Simulation summary

orthorhombic Cd4SSe3 (Amm2, #38); HSE06; volume 28.1 Å³/atom
orthorhombic Cs2K2Ta3BiO12 (Fmmm, #69); PBEsol; volume 13.7 Å³/atom
monoclinic La3NOS2 (C2/m, #12); r²SCAN+D3(BJ); volume 22.8 Å³/atom
monoclinic Ga4Se3S (C2/m, #12); r²SCAN+D3(BJ); volume 23.8 Å³/atom
TaSi2C3 (I-4m2); r2SCAN; volume 11.7 Å³/atom
monoclinic Hf3Ni2Si4 (C2/m, #12); HSE06; volume 14.9 Å³/atom
orthorhombic Ta3Pt5 (Cmmm, #65); PET-OMAD-S (machine-learned potential); volume 15.7 Å³/atom
IrCo5Ni (I4mm); MACE-MPA-0 (machine-learned potential); volume 11.6 Å³/atom
orthorhombic SrCaGa2 (Amm2, #38); PBEsol; volume 27.2 Å³/atom
orthorhombic Y2HfO5 (Cmcm, #63); MACE-MPA-0 (machine-learned potential); volume 15.9 Å³/atom
hexagonal La6AlSb2 (P-62m, #189); PET-OMAD-S (machine-learned potential); volume 31.5 Å³/atom
LaZnSi (F222); r2SCAN; volume 22.4 Å³/atom
Y6Ir3Co2NiZn3 (Imm2); r2SCAN; volume 19.1 Å³/atom
orthorhombic Ti4Ru3Ag (Fmmm, #69); PET-OMat-S (machine-learned potential); volume 15.2 Å³/atom
Sr3PSb (Pmmn); PET-MAD-S 1.6+D3(BJ) (machine-learned potential); volume 33.7 Å³/atom
monoclinic InAlGaSe3 (Cm, #8); HSE06+D3; volume 26.8 Å³/atom
monoclinic In2Ga2AlN5 (C2, #5); PET-OMat-S (machine-learned potential); volume 13.1 Å³/atom
tetragonal Mn2Zr2CGe2 (I4/mmm, #139); MACE-MPA-0 (machine-learned potential); volume 14.7 Å³/atom
tetragonal MnNi5Al2 (I4/mmm, #139); PBEsol; volume 11.3 Å³/atom
monoclinic PtCoNi2Ge4 (Pm, #6); PET-OMat-S (machine-learned potential); volume 14.4 Å³/atom
ZnO (R3m); Tersoff (force field); volume 11.8 Å³/atom [measured: ZnO (P63mc): volume = 11.80 Å³/atom (diffraction)]
tetragonal TiNi4Al5 (P4/mmm, #123); PBEsol; volume 12.5 Å³/atom
monoclinic Hf3V2S10 (C2/m, #12); r²SCAN+D3(BJ); volume 20.5 Å³/atom
triclinic BaGe7As6P6 (P-1, #2); PBEsol; volume 22.4 Å³/atom
orthorhombic Pb4SeTe2S (Cmmm, #65); r2SCAN; volume 31.7 Å³/atom
monoclinic Nb4Au (C2/m, #12); r²SCAN+rVV10; volume 17.6 Å³/atom
tetragonal Pb4SnSeTe4 (I4mm, #107); PET-OMat-S (machine-learned potential); volume 34.1 Å³/atom
tetragonal Co5Pt4Ni4 (I4/m, #87); PET-OMat-S (machine-learned potential); volume 12.4 Å³/atom
monoclinic Ga2Al3Sb5 (Cm, #8); PBEsol; volume 29.0 Å³/atom
tetragonal Co2NiAl3 (P4/mmm, #123); r2SCAN; volume 11.4 Å³/atom
cubic Hf3VN4 (Pm-3m, #221); r2SCAN (remark: not the ground state); volume 11.2 Å³/atom
monoclinic In2Al6AsPSb6 (Cm, #8); HSE06; volume 28.6 Å³/atom